compound & symmetry & case & functional & remark & top zone-centre optical mode [cm-1] & measured \\
\hline
fluorite-type Al2Cu & Fm-3m & - & PET-OMat-S (machine-learned potential) & without LO-TO splitting & 272 & - \\
LiSbF6 & R-3 & - & SevenNet-l3i5 (machine-learned potential) & without LO-TO splitting & 634 & - \\
trigonal NbTaN$_2$ & P3m1 & - & PET-MAD-S 1.6 (machine-learned potential) & without LO-TO splitting & 698 & - \\
rhombohedral Sn$_3$Si$_2$ & R3m & - & GFN1-xTB (tight binding) & without LO-TO splitting & 480 & - \\
trigonal CrHf$_2$N$_3$ & P$\bar{3}$m1 & - & PET-OMat-S (machine-learned potential) & not the ground state; without LO-TO splitting & 539 & - \\
CuAl & Pm-3m & - & PBE & without LO-TO splitting & 241 & - \\
hcp Os & - & +2.25% biaxial (0001) strain at constant perpendicular cell length & PET-OMat-S (machine-learned potential) & without LO-TO splitting & 187 & - \\
Cd4MgTe5 & R3m & - & PET-MAD-S 1.6 (machine-learned potential) & without LO-TO splitting & 271 & - \\
parascandolaite (MgKF$_3$) & - & (110) in-plane biaxial strain of +0.5% & RPBE & without LO-TO splitting & 375 & unstrained MgKF3 (cubic perovskite, Pm-3m): highest zone-centre phonon = 498 cm⁻¹ (highest of three infrared-active f1u modes, infrared absorption) \\
CdI2-type SnSe$_2$ & - & - & LDA & without LO-TO splitting & 243 & - \\
PdPtGe2 & Pmc21 & - & MACE-MPA-0 (machine-learned potential) & without LO-TO splitting & 213 & - \\
CsCl-type RuAl & - & uniaxial [111] strain of -3% & PBEsol & without LO-TO splitting & 371 & - \\
rhombohedral SnBi$_2$CrO$_6$ & R3 & - & SevenNet-0 (machine-learned potential) & without LO-TO splitting & 487 & - \\
rhombohedral SnSc$_2$PbO$_6$ & R32 & - & MACE-MPA-0 (machine-learned potential) & without LO-TO splitting & 676 & - \\
Zr2Ti2Si3Ge & Pm & - & PET-OMat-S (machine-learned potential) & without LO-TO splitting & 403 & - \\
cubic FeTe & Fm$\bar{3}$m & - & PBEsol & not the ground state; without LO-TO splitting & 158 & - \\
trigonal Ga$_2$InSb$_3$ & P3m1 & - & r2SCAN & without LO-TO splitting & 216 & - \\
TaSe$_2$ & - & 2D form, +1.5% uniaxial strain along the shortest lattice vector, other dimensions fixed & PBE & without LO-TO splitting & 248 & - \\
MoCoSi4 & R-3m & - & MACE-MPA-0 (machine-learned potential) & without LO-TO splitting & 388 & - \\
RuS2 & Pnnm & - & PBEsol & without LO-TO splitting & 482 & - \\
tetragonal Al$_6$NbTi & P4/mmm & - & PET-MAD-S 1.6 (machine-learned potential) & without LO-TO splitting & 352 & - \\
orthorhombic Cd$_3$Au$_2$Ni$_3$ & Pmmm & - & PET-OMAD-S (machine-learned potential) & without LO-TO splitting & 206 & - \\
spinel ZnGa2O4 & Fd-3m & - & PBEsol & without LO-TO splitting & 682 & highest zone-centre phonon = 706 cm⁻¹ (powder, Raman) \\
CuPt-ordered GaInSb$_2$ & R3m & +2% strain along the [11$\bar{2}$0] axis, no transverse cell relaxation & PBEsol & without LO-TO splitting & 198 & - \\
monoclinic GaSb$_3$SeTe$_5$ & Pm & - & PET-OMat-S+D3(BJ) (machine-learned potential) & without LO-TO splitting & 176 & - \\
monoclinic ZrSiN$_2$O & Cc & - & SevenNet-0+D3(BJ) (machine-learned potential) & without LO-TO splitting & 989 & - \\
rhombohedral AlGaAsSb & R3m & +2% biaxial (0001) strain at constant perpendicular cell length & PET-OMat-S (machine-learned potential) & without LO-TO splitting & 336 & - \\
tetragonal AlGa$_2$ScN$_4$ & P$\bar{4}$2m & - & PET-OMat-S (machine-learned potential) & without LO-TO splitting & 676 & - \\
tetragonal SnMgPb$_3$S$_5$ & I4mm & - & PET-OMAD-S (machine-learned potential) & without LO-TO splitting & 323 & - \\
tetragonal Zr$_3$SrPb$_2$O$_9$ & P4/mmm & - & SevenNet-l3i5 (machine-learned potential) & without LO-TO splitting & 733 & - \\
trigonal ScLaO$_3$ & P3m1 & using the LaYO$_3$ cell parameters & PBE & without LO-TO splitting & 582 & - \\
Sn2SSe & Pmn21 & at 4 GPa & LDA & without LO-TO splitting & 255 & - \\